{"compound": "LaAg2Si2", "space_group": "I4/mmm, No. 139", "method": "r2SCAN", "lattice constant a [angstrom]": 4.312, "lattice parameter c [angstrom]": 10.636, "expt.": "a = 4.295, c = 10.64 Å (diffraction)"}
{"compound": "Si-doped rutile TiO2 (1 Si replacing Ti in 16 formula units)", "system": "stress-free, space group Fmmm, the ideal rutile cell's axes a ≤ b", "method": "r²SCAN+rVV10", "remark": "not checked against measurements", "lattice constant a [angstrom]": 4.559, "cell parameter along the b axis [angstrom]": 4.559, "lattice parameter c [angstrom]": 2.937, "Vf.u. [Å³]": 30.53, "maximum deviation from 90° of the angles between lattice vectors [deg]": 0.1}
{"compound": "calcium and zirconium co-doped GaN, hexagonal BN-like polymorph with planarity enforced, 4.17% and 4.17% of cation sites respectively", "system": "zero stress, one Ga44Ca2Zr2N48 special quasirandom structure (SQS)", "method": "PBEsol", "remark": "not checked against measurements", "a [angstrom]": 3.358, "lattice constant c [angstrom]": 4.695}
{"compound": "wurtzite GaN with Zn on 16.7% of the cation sites and Sn on 16.7% of the cation sites", "system": "stress-free, one quasi-random Ga32Zn8Sn8N48 cell", "method": "LDA", "remark": "not checked against measurements", "a [angstrom]": 3.216, "lattice constant c [angstrom]": 5.233}
{"compound": "C", "space_group": "P63/mmc", "system": "graphitic structure", "method": "rev-vdW-DF2", "lattice constant a [angstrom]": 2.465, "lattice parameter c [angstrom]": 6.653}
{"compound": "wurtzite GaN co-doped with Mg (8.33% of cation sites) and Ti (8.33% of cation sites)", "system": "(0001) film, in-plane biaxial strain 0%, a single quasi-random Ga40Mg4Ti4N48 configuration", "method": "r2SCAN", "remark": "not checked against measurements", "a [angstrom]": 3.211, "lattice constant c [angstrom]": 5.184}
{"compound": "polar orthorhombic (Pca21) HfO2 with Co on 3.12% of the cation sites and compensating vacancies on 1.56% of the O sites", "system": "stress-free, one quasi-random Hf31CoO63 cell", "method": "PBEsol", "remark": "not checked against measurements", "a [angstrom]": 5.221, "unit-cell edge b [angstrom]": 5.014, "lattice constant c [angstrom]": 5.051}
{"compound": "D022 Al3Hf", "space_group": "I4/mmm", "system": "D022 structure", "method": "r2SCAN", "lattice constant a [angstrom]": 3.922, "lattice parameter c [angstrom]": 8.8561, "expt.": "a = 3.893, c = 8.925 Å (D022)"}
{"compound": "polar orthorhombic (Pca21) HfO2 with Ti on 6.25% of the cation sites", "system": "(111) film at +1% biaxial strain, one quasi-random Hf30Ti2O64 cell", "method": "LDA", "remark": "not checked against measurements", "a [angstrom]": 5.197, "unit-cell edge b [angstrom]": 4.975, "lattice constant c [angstrom]": 4.995}
{"compound": "perovskite CaTiO3 with 4 Zr for Ti in 8 formula units", "system": "one quasi-random cell, stress-free, space group P1, pseudocubic axes a ≤ b ≤ c", "method": "r²SCAN+rVV10", "remark": "not checked against measurements", "lattice constant a [angstrom]": 3.909, "cell parameter along the b axis [angstrom]": 3.910, "lattice parameter c [angstrom]": 3.924, "Vf.u. [Å³]": 59.96, "average bond angle at the anions bridging octahedra [deg]": 148.7, "maximum deviation from 90° of the angles between lattice vectors [deg]": 1.6}
{"compound": "rock salt Al0.75Sc0.25N with Ti on 18.8% of the cation sites and compensating vacancies on 6.25% of the cation sites", "system": "stress-free, one quasi-random Al24Sc12Ti9N48 cell", "method": "r²SCAN+rVV10", "remark": "not checked against measurements", "a [angstrom]": 4.214}
{"compound": "GaN:Mg (layered hexagonal, planarity enforced, Mg = 12.5% of cations, compensating V_N = 4.17% of N sites)", "system": "zero stress, one Ga42Mg6N46 special quasirandom structure (SQS)", "method": "PBEsol", "remark": "not checked against measurements", "a [angstrom]": 3.358, "lattice constant c [angstrom]": 4.609}